Calculations on perovskite LaErO₃ with HSE (remark: 4f moments left out) yield a net spin moment of 0.00 μ_B/atom.
Calculations on Ca₂Cu₆As₅ in I4/mmm with r²SCAN yield a net spin moment of 0.00 μ_B/atom.
With G0W0@r²SCAN, we obtain for BaAl₂GeS₆ in P1 a calculated difference between the direct and fundamental G0W0 band gaps without excitonic effects of 0.10 eV.
With r²SCAN, we obtain for LaMn₄Si₂ in Cmmm a direction-averaged CLTE at room temperature (full QHA with r2SCAN) of 9.6 ppm/°C and a fraction of the positive contribution to thermal expansion canceled by modes with negative Grüneisen parameters at room temperature (r2SCAN) of 0.00 %.
Calculations on the Ga₂SnSiS₆(1 0 0) surface in Fdd2 with r²SCAN+rVV10 yield a specific surface energy of 0.46 J m⁻².
With HSEsol, we obtain for ordered W₀.₅Mo₀.₅O₂ in P2₁ a volume per atom of 10.7 Å³ per atom.
With r²SCAN, we obtain for ordered Mg₀.₂₅Zn₀.₇₅O in Cm a volume per atom of 11.8 Å³ per atom.
Calculations on the (110) surface of Y12MgCo5 in Immm with r²SCAN yield a specific surface energy of 1.05 J m⁻².
Calculations on LaMnSbO6 in P312 with r²SCAN yield a net spin moment of 0.00 μ_B/atom.
With r²SCAN, we obtain for Cu₂GeTe₂Se in Imm2 a volume per atom of 25.2 Å³ per atom.
Calculations on rock-salt MnSe with r²SCAN yield a volume per atom of 19.9 Å³ per atom. Experimentally, it has a volume of 20.66 Å³/atom (diffraction).
With HSE, we obtain for ordered ZnSe₀.₈S₀.₂ in I-4 a net spin moment of 0.00 μ_B/atom.